Computed values

Zr2TiAg3 (P4/mmm), on the lattice of Zr2TiZn3 by DFT (PBEsol) → near-Fermi-level density of states (DOS, window half-width ≈ 0.2 eV) 1.232 states/eV per atom, spin polarization near the Fermi level 4.25 %, maximum site-projected spin moment 0.459 μ_B
tetragonal Fe$_{3}$Pt$_{2}$Pd$_{3}$ (No. 115), keeping the Fe$_{3}$Pt$_{2}$Ni$_{3}$ lattice by WC → near-Fermi-level density of states (DOS, window half-width ≈ 0.2 eV) 0.921 states/eV per atom, spin polarization near the Fermi level -29.64 %, maximum site-projected spin moment 2.829 μ_B
tetragonal BaZnGa$_{2}$In (No. 119), keeping the BaZnGa$_{2}$Al lattice by PBEsol+D3 → near-Fermi-level density of states (DOS, window half-width ≈ 0.2 eV) 0.279 states/eV per atom
tetragonal Hf$_{8}$Pt (No. 139) by r2SCAN+rVV10 → near-Fermi-level density of states (DOS, window half-width ≈ 0.2 eV) 1.305 states/eV per atom
MnMoPtNi (Pmmm), on the lattice of VMoPtNi by DFT (PBEsol) (remark: doubtful) → near-Fermi-level density of states (DOS, window half-width ≈ 0.2 eV) 0.806 states/eV per atom, mean Fermi speed 2.643 10⁵ m/s, spin polarization near the Fermi level -25.64 %, maximum site-projected spin moment 2.153 μ_B
cubic ZnFeIr$_{2}$ (No. 225) by hybrid DFT (HSE06) → near-Fermi-level density of states (DOS, window half-width ≈ 0.2 eV) 0.210 states/eV per atom, spin polarization near the Fermi level 30.84 %, maximum site-projected spin moment 3.535 μ_B
tetragonal ZrVCu$_{2}$Ga$_{4}$ (No. 99), -1.5% strain applied along the [100] axis by DFT (r2SCAN) → near-Fermi-level density of states (DOS, window half-width ≈ 0.2 eV) 0.510 states/eV per atom, E$_{strain}$ 1.569 meV/atom, axial stress under uniaxial loading (tensile positive) -2.258 GPa
γ′-Ni3Al (Pm-3m), +2% biaxial strain in the (001) plane, other dimensions held by DFT (r2SCAN) → near-Fermi-level density of states (DOS, window half-width ≈ 0.2 eV) 0.603 states/eV per atom, mean Fermi speed 3.030 10⁵ m/s, spin polarization near the Fermi level -64.79 %, maximum site-projected spin moment 0.350 μ_B, E$_{strain}$ 10.79 meV/atom, average in-plane stress (σ$_{xx}$ + σ$_{yy}$)/2 (tensile > 0) 7.893 GPa; vs experimental value: unstrained Ni3Al (cubic Cu3Au type (L1_2), Pm-3m): ordered moment = 0.075 μB (for Ni, magnetisation)
tetragonal LaCuAuGa$_{2}$ (No. 119) by DFT (PBEsol) → near-Fermi-level density of states (DOS, window half-width ≈ 0.2 eV) 0.591 states/eV per atom
monoclinic MoAs$_{2}$ (No. 12), (001) in-plane biaxial strain of +3.6%, no out-of-plane cell relaxation by DFT (r2SCAN) → near-Fermi-level density of states (DOS, window half-width ≈ 0.2 eV) 0.436 states/eV per atom, E$_{strain}$ 41.58 meV/atom, average in-plane stress (σ$_{xx}$ + σ$_{yy}$)/2 (tensile > 0) 9.928 GPa
Rb3ReH6 (Fm-3m) by TPSS → near-Fermi-level density of states (DOS, window half-width ≈ 0.2 eV) 0.610 states/eV per atom, spin polarization near the Fermi level -100 %, maximum site-projected spin moment 0.756 μ_B
orthorhombic HfIrPd (No. 63) by DFT (PBEsol) → near-Fermi-level density of states (DOS, window half-width ≈ 0.2 eV) 0.554 states/eV per atom, modulus of rigidity (Hill average) 64.32 GPa, VRH Young's modulus 175.4 GPa, isotropic Poisson ratio (VRH) 0.363, longitudinal sound velocity v$_{l}$ (polycrystalline) 4.340 km s⁻¹, v$_{t}$ (polycrystal) 2.010 km s⁻¹